DFT results

At the HSE06+D3(BJ) level, Sn3Pt2S8Se2 (space group P3m1) shows a calculated smallest direct gap of 2.086 eV, a hole mass (harmonic mean over directions) of 1.363 m_e, a shear modulus (Hill average) of 31.85 GPa, a Young's modulus (Hill average) of 78.86 GPa, an elastic constant C11 of 172.7 GPa and an elastic constant C12 of 48.46 GPa.
According to DFT-HSE06, Zn3MoN4 (space group Pmn2_1) has a calculated smallest direct gap of 3.556 eV.
According to DFT-HSE06, K2HfF4BrCl (space group Cm) (at 6 GPa) has a calculated smallest direct gap of 6.432 eV.
According to GW (G0W0@HSE06), TlTaF6 (space group R-3m) has a calculated smallest direct gap of 9.399 eV.
Experimentally, AgGaGeS4 (Fdd2) has a band gap of 2.8 eV. According to DD-r2SCANH, AgGaGeS4 (silver gallium germanium sulfide) (space group I-4) has a calculated smallest direct gap of 3.693 eV.
According to TASK, CaAl4As4Se (space group R3m) has a calculated smallest direct gap of 2.729 eV.
At the SCAN0 level, GaAlN2 (space group P4/nmm) (at 2.5 GPa) shows a calculated smallest direct gap of 4.863 eV.
In the lab, InSe (P-6m2) at ambient pressure shows a band gap of 1.31 eV (4 K, near-band-edge photoluminescence peak). According to HSEsol, ε-InSe (space group P-6m2) (at 2 GPa) has a calculated smallest direct gap of 1.070 eV.
According to TASK, Mg2PbS3 (space group P-3m1) has a calculated smallest direct gap of 3.472 eV.
As measured, Ba3Y4O9 (R3) has a band gap of 5.59 eV (powder, diffuse reflectance). At the DFT-PBEsol level, Ba3Y4O9 (space group R3) shows a calculated smallest direct gap of 3.425 eV.
At the DFT-HSE06 level, Li2GeSe2Te (space group Imm2) (+3% biaxial strain in the (001) plane, other dimensions held) shows a calculated smallest direct gap of 1.843 eV.
When MgWO4 (P2/c) is measured, the band gap is 4.06 eV (wolframite, monoclinic). At the DFT (LDA) level, huanzalaite (magnesium wolframate) shows a calculated smallest direct gap of 3.307 eV.
At the TASK level, Cs2LiAlCl6 (space group Fm-3m) shows a calculated smallest direct gap of 6.470 eV.
At the r2SCANh level, Na2ZrBr6 (space group Fm-3m) shows a calculated smallest direct gap of 3.638 eV.
According to AM05, Rb3K3TeS2Se3 (space group R3) (-1.5% uniaxial deformation along [1-100]) has a calculated smallest direct gap of 1.120 eV.
According to AM05, KNaBaSn (space group F-43m) has a calculated smallest direct gap of 0.692 eV.
According to DFT (LDA), Sr2SbI (space group R-3m) has a calculated smallest direct gap of 1.130 eV.
According to evGW0@r2SCAN, In4GaP4Sb (space group Imm2) (at 4.5 GPa) has a calculated smallest direct gap of 1.177 eV.
According to SOGGA11-X, InGaAsP (space group P-4m2) has a calculated smallest direct gap of 2.814 eV.
At the DFT-HSE06 level, Li4CuNBrCl (space group Imm2) (+1% isotropic strain within the (010) plane) shows a calculated smallest direct gap of 2.498 eV.
At the DD-RSH-CAM level, NaLaIn2Cl6 (space group R3) shows a calculated smallest direct gap of 5.764 eV.
Experiment gives unstrained MoTe2 (P63/mmc) a smallest direct gap of 1.06 eV (spectroscopic ellipsometry). According to rev-vdW-DF2, MoTe2 (molybdenum(IV) telluride) (space group P-6m2) (+2% isotropic strain within the (0001) plane) has a calculated smallest direct gap of 0.920 eV.
According to HSE12, Sc2SSe2 (space group Immm) (at 2 GPa) has a calculated smallest direct gap of 2.107 eV.
According to DFT-r2SCAN, BaCa3O4 (space group Cmmm) has a calculated smallest direct gap of 3.288 eV.
At the DFT-HSE06 level, Ga3AlSb4 (space group Amm2) shows a calculated smallest direct gap of 0.903 eV.
According to DD-PBE0, Rb2PbZnF6 (space group Fm-3m) has a calculated smallest direct gap of 8.319 eV.
At the DFT-HSE06 level, Sr2STe (space group R-3m) (constrained to the Ca2STe lattice) shows a calculated smallest direct gap of 2.726 eV.
When GaAl2N3 (alloy, P63mc) is measured, the band gap is 4.87 eV (film, optical transmittance and reflectance). At the DD-r2SCANH level, GaAl2N3 (space group Imm2) (-1% isotropic strain within the (001) plane) shows a calculated smallest direct gap of 5.379 eV.
At the HSE06+D3 level, GeH3Cl (monochlorogermane) (space group Cmc2_1) shows a calculated smallest direct gap of 6.280 eV.
Experiment gives CdTe (zincblende, F-43m) a band gap of 1.56 eV (300 K). According to DFT-r2SCAN, CdTe (cadmium(II) telluride) (space group P3m1) has a calculated smallest direct gap of 1.173 eV.
At the DFT-PBEsol level, half-Heusler HfPtPb (remark: doubtful: two programs disagree under PBEsol) shows a calculated smallest direct gap of 0.924 eV.
At the N12 level, SrPdF6 (space group R-3) shows a calculated smallest direct gap of 2.297 eV.